Computed values

Task: estimate the PBE+U result for Na5MnO5 (C2/c, monoclinic) (spin polarisation off).
Answer: average volume per atom 13.6 A^3/atom

Q: What does GFN1-xTB (tight binding) give for IrCo2NiSi8 (P4/mmm, tetragonal) (under 4 GPa)?
A: The average volume per atom is 14.3 A^3/atom.

Task: estimate the PBE result for Pb7Sn (P3m1, trigonal).
Answer: average volume per atom 43.1 A^3/atom

Task: estimate the PBEsol result for Y2InGaO6 (R3) (at 12 GPa).
Answer: average volume per atom 11.9 A^3/atom

Q: What does MACE-MPA-0 (machine-learned potential) give for MnFeNi6 (P4/mmm, tetragonal)?
A: The average volume per atom is 11.3 A^3/atom.

Task: estimate the PET-OMat-S (machine-learned potential) result for ordered Sn0.5Ge0.5Te (Cm, monoclinic) (+1.5% isotropic strain within the (001) plane).
Answer: average volume per atom 31.3 A^3/atom

Q: What does PBEsol+D3(BJ) give for Cd3Se2Te (P3m1, trigonal) (+2% isotropic strain within the (0001) plane)?
A: The average volume per atom is 29.5 A^3/atom.

Q: What does PBEsol give for GaAlO3 (Pmn2_1, orthorhombic)?
A: The average volume per atom is 14.2 A^3/atom.

Task: estimate the optB88-vdW result for Rb2ZrWCl6 (P-3m1, trigonal).
Answer: average volume per atom 25.6 A^3/atom

Task: estimate the PBEsol result for CrPbO4 (Cmmm).
Answer: average volume per atom 11.7 A^3/atom
Measurements on CrPbO4 (P21/c) find a volume of 14.62 Å³/atom (diffraction).

Task: estimate the PET-OMAD-S (machine-learned potential) result for NbTi3Si4 (Pmmm).
Answer: average volume per atom 14.5 A^3/atom

Task: estimate the SevenNet-0+D3(BJ) (machine-learned potential) result for In3GaTe2Se2 (P3m1).
Answer: average volume per atom 31.1 A^3/atom

Q: What does MACE-MPA-0 (machine-learned potential) give for ordered Ba0.5Ca0.5TiO3 (P4/mmm, tetragonal) (under 8 GPa)?
A: The average volume per atom is 11.9 A^3/atom.

Q: What does rVV10 give for HfSi2C3 (P3m1, trigonal)?
A: The average volume per atom is 11.7 A^3/atom.

Q: What does rev-vdW-DF2 give for Ge2Ga2O5 (P-3m1, trigonal)?
A: The average volume per atom is 11.9 A^3/atom.

Task: estimate the LDA result for ZnPbSTe (R3m, rhombohedral) (remark: doubtful: it relaxed to a cell whose proportions differ from the given one's by over 8%).
Answer: average volume per atom 23.6 A^3/atom

Q: What does LDA give for tin monoxide (P6_3mc, hexagonal)?
A: The average volume per atom is 19.2 A^3/atom.
In experiments on SnO (P4/nmm), the volume is 17.48 Å³/atom (diffraction).

Task: estimate the PBEsol result for InGa4AlP6 (P3m1, trigonal).
Answer: average volume per atom 21.0 A^3/atom

Task: estimate the SevenNet-l3i5 (machine-learned potential) result for M'-lutetium tantalate (under uniaxial strain of +0.5% in the [010] direction).
Answer: average volume per atom 12.6 A^3/atom
In experiments on unstrained LuTaO4 (P2/c), the volume is 11.92 Å³/atom (diffraction).

Task: estimate the vdW-DF result for B2 CoHf (Pm-3m) (remark: not the ground state; doubtful: the cell isn't fully relaxed).
Answer: average volume per atom 16.1 A^3/atom
In the lab, it shows a volume of 15.84 Å³/atom (diffraction).

Task: estimate the PET-OMAD-S (machine-learned potential) result for ordered Ta0.5Nb0.5As0.5P0.5 (Pmm2, orthorhombic) (under uniaxial strain of +1.6% in the [010] direction).
Answer: average volume per atom 16.4 A^3/atom

Q: What does PBE give for B2 ruthenium aluminide (-1.2% isotropic strain within the (001) plane)?
A: The average volume per atom is 13.4 A^3/atom.
In experiments on unstrained RuAl (Pm-3m), the volume is 13.39 Å³/atom (diffraction).

Q: What does PET-OMat-S (machine-learned potential) give for Mg4VN4 (P-43m) (-1.2% biaxial strain in the (110) plane)?
A: The average volume per atom is 12.2 A^3/atom.

Q: What does PBE give for low cristobalite (silica) (under uniaxial strain of +2% in the [110] direction)?
A: The average volume per atom is 15.5 A^3/atom.
In experiments on unstrained SiO2 (P41212), the volume is 14.27 Å³/atom (diffraction).

Q: What does PBE give for FeCoPdNi (Pmm2)?
A: The average volume per atom is 12.3 A^3/atom.

Q: What does RPBE give for AgNi3In2 (P-6m2, hexagonal)?
A: The average volume per atom is 17.8 A^3/atom.

Task: estimate the PBE result for VMo3 (Cmmm, orthorhombic).
Answer: average volume per atom 15.3 A^3/atom

Q: What does MACE-MPA-0 (machine-learned potential) give for Ta2CS (Amm2, orthorhombic) (+0.8% isotropic strain within the (001) plane)?
A: The average volume per atom is 14.4 A^3/atom.

Task: estimate the PET-OMat-S (machine-learned potential) result for WC-type tungsten mononitride (under uniaxial strain of +1% in the [1-100] direction).
Answer: average volume per atom 10.4 A^3/atom
In experiments on unstrained WN (P-6m2), the volume is 10.23 Å³/atom (diffraction).

Task: estimate the PBEsol result for ordered In0.5Al0.25Ga0.25As0.25Sb0.75 (Amm2, orthorhombic).
Answer: average volume per atom 30.2 A^3/atom

Task: estimate the PBE result for CoNiSi4 (R-3m, rhombohedral) (-0.8% isotropic strain within the (11-20) plane).
Answer: average volume per atom 12.9 A^3/atom

Q: What does LAK give for SnZr2CGe2 (I-4m2) (-1.5% biaxial strain in the (001) plane)?
A: The average volume per atom is 24.5 A^3/atom.